As measured, AgInS2 (I-42d) has a volume of 24.16 Å³/atom (diffraction). Calculations on chalcopyrite AgInS2 with optB86b-vdW yield a volume of 24.6 Å3/atom.
In experiments on BaB6 (Pm-3m), a = 4.271 Å (CaB6 type, 300 K, X-ray diffraction). Calculations on BaB6 (space group #221) with vdW-DF2 yield a cell length a of 4.307 Å.
In experiments on BeTe (F-43m), the band gap is 2.8 eV (zinc blende, 300 K, indirect, optical reflection). With evGW0, we obtain for BeTe (space group #216) (single point on the r2SCAN geometry) a calculated energy band gap of 3.34 eV.
With r2SCANh, we obtain for antifluorite Mg2Ge (space group #225) a volume of 21.4 Å3/atom.